Calculated properties

SevenNet-0 (machine-learned potential) predicts that Ga4AlAsSb4 [R3m] has an elastic constant C44 of 16.00 GPa, a Poisson's ratio (Hill average) of 0.324, a Vickers hardness (empirical estimate) of 2.676 GPa, a longitudinal speed of sound in a polycrystal of 3.694 km/s, a transverse speed of sound in a polycrystal of 1.883 km/s and an elastic Debye temperature of 204.9 K.

HSE06 hybrid DFT predicts that orthorhombic silver orthothiophosphate [Pmn2_1] (+1.5% biaxial strain in the (001) plane, other dimensions held) has a mean distance to the nearest neighbour of 2.252 Å, a shortest distance from P to its first shell of neighbours of 2.053 Å and a longest distance from P to its first shell of neighbours of 2.070 Å.

DFT (PBEsol) predicts that orthorhombic Li2H4O2BrI [Pmm2] (remark: without LO-TO splitting) has a highest zone-center phonon frequency of 3357 cm⁻¹.

DFT-LDA predicts that hexagonal YPtSn intermetallic [P6_3mc] has a formation energy of -1.1 eV per atom.

r2SCAN meta-GGA gives tetragonal Hf2CN [I4_1/amd] a formation energy of -1.6 eV per atom.

DFT (PBEsol) predicts that Cs3Au2Br [Immm] has a static dielectric constant of 6.

SevenNet-0 (machine-learned potential) gives monoclinic LiCuGa2Se2S2 [C2] a volume of 21 Å³ per atom.

In experiments on unstrained SrPt5 (P6/mmm), the volume is 18.35 Å³/atom (diffraction). HSE06 hybrid DFT gives hexagonal SrPt5 intermetallic [P6/mmm] (-2.4% biaxial strain in the (10-10) plane) a volume of 18 Å³ per atom.

DFT-LDA gives trigonal InAl3P3As [P3m1] a computed smallest direct gap of 1.468 eV.

PET-OMat-S (machine-learned potential) gives tetragonal magnesium tin nitride [I-42d] a formation energy of -0.4 eV per atom.

SevenNet-l3i5 (machine-learned potential) gives tetragonal Mg2GeSiAs4 [I-4] a bulk modulus of 58 GPa.

Stillinger-Weber (force field) predicts that Cd3Zn3S2Se4 [P3m1] (remark: without LO-TO splitting) has a highest zone-center phonon frequency of 420 cm⁻¹.

sX-LDA gives CuIn2PSe2 [I-4m2] (at 8 GPa) a computed smallest direct gap of 1.201 eV.

RS-DDH predicts that orthorhombic Rb2K3NaO2Te [Pmm2] has a computed smallest direct gap of 2.658 eV.

SOGGA predicts that tetragonal K2CdCl2Br2 [I4/mmm] has a volume of 31 Å³ per atom.

r2SCAN meta-GGA predicts that tetragonal lanthanum cobalt boride (LaCo2B2) [I4/mmm] (at 12 GPa) has a volume of 12 Å³ per atom.

When CaCuSb (P63/mmc) is measured, the volume is 23.29 Å³/atom (diffraction). HISS gives CaCuSb [P63/mmc] a volume of 24 Å³ per atom.

GFN1-xTB (tight binding) gives rhombohedral ordered Bi2Se0.5Te2.5 [R-3m] (-0.8% uniaxial strain along [1-100]) a volume of 29 Å³ per atom.

r2SCAN meta-GGA predicts that K2SiGeH6 [Pm] has a mean distance from the K site to its 9 nearest neighbours of 2.875 Å.

HSE06 hybrid DFT predicts that orthorhombic Cu2CdGeS2Te2 [Fmm2] has a mean electron effective mass of 0.13 electron masses.

HSE06 hybrid DFT gives tetragonal copper yttrium gallium selenide (Cu2YGaSe4) [I-42m] a volume of 24 Å³ per atom.

r2SCAN meta-GGA predicts that RuPdAs [F-43m] has a lowest optical phonon at the zone centre (negative if imaginary) of 206.7 cm⁻¹.

DFT (PBEsol) predicts that K2Cd2OSe2 [C2/m] (-1.5% biaxial strain in the (010) plane) has a computed smallest direct gap of 1.382 eV.

r²SCAN+SOC gives LaCd2 [Fd-3m] a volume of 26 Å³ per atom.